{"compound": "Sc3In", "system": "(111)-oriented film, roughly 8 Å in thickness, outermost In sites occupied by Cd", "method": "DFT-LDA", "vacuum work function [eV]": 3.95}
{"compound": "W", "system": "(110)-oriented film, ~13 Å thick", "method": "DFT (PBEsol)", "vacuum work function [eV]": 4.94}
{"compound": "fcc Pt", "system": "(110) face, 5.6 Å slab", "method": "DFT (r2SCAN)", "vacuum work function [eV]": 5.55, "experimental value": "work function 5.53 eV (single crystal, (110) face, from a critical review of measurements)"}
{"compound": "ordered Zr0.25Ti0.75", "space_group": "#194", "system": "(0001) face, 4.7 Å slab", "method": "rev-vdW-DF2", "vacuum work function [eV]": 3.96}
{"compound": "WMo3N4", "space_group": "P-6m2", "system": "(11-20) surface, 7.1 Å film", "method": "DFT (PBE)", "vacuum work function [eV]": 4.40}
{"compound": "TiGeSi", "space_group": "#15", "system": "(001) face, 6.5 Å slab", "method": "DFT (PBE)", "vacuum work function [eV]": 3.94}
{"compound": "TiMoN2", "space_group": "#164", "system": "(10-10) face, 7.4 Å slab", "method": "DFT (PBEsol)", "vacuum work function [eV]": 4.31}
{"compound": "L10 CuNi", "system": "(110) face, 5.2 Å slab", "method": "DFT (r2SCAN)", "vacuum work function [eV]": 4.88}
{"compound": "NiAs-type NiSe", "system": "(10-10) face, 15.8 Å slab", "method": "r²SCAN+rVV10", "vacuum work function [eV]": 5.24}
{"compound": "LiTaO3", "space_group": "#63", "system": "(010) face, 11.3 Å slab", "method": "PW91", "vacuum work function [eV]": 5.38}
{"compound": "Ni2AuAlSb2", "space_group": "#160", "system": "(11-20) face, 6.2 Å slab", "method": "DFT-LDA", "vacuum work function [eV]": 4.74}
{"compound": "SrGeTeS6", "space_group": "#149", "system": "(11-20) face, 9.5 Å slab", "method": "DFT (PBE)", "remark": "doubtful: the cells may differ in a second way, such as a distortion that only some of them made, so their differences needn't come from the stated change", "vacuum work function [eV]": 5.50}
{"compound": "delta′-NbN", "system": "(11-20) face, 4.5 Å slab", "method": "DFT (r2SCAN)", "vacuum work function [eV]": 3.99, "experimental value": "NbN (phase not stated): work function 3.92 eV"}
{"compound": "ScNbC2", "space_group": "R-3m", "system": "(11-20) surface, 9.6 Å film", "method": "DFT (PBEsol)", "vacuum work function [eV]": 3.53}
{"compound": "PtPdSi2", "space_group": "#11", "system": "(010) face, 5.3 Å slab", "method": "DFT (r2SCAN)", "vacuum work function [eV]": 4.77}
{"compound": "SrPd2Ge2", "space_group": "I4/mmm", "system": "(100) surface, 6.6 Å film", "method": "DFT (r2SCAN)", "vacuum work function [eV]": 3.65}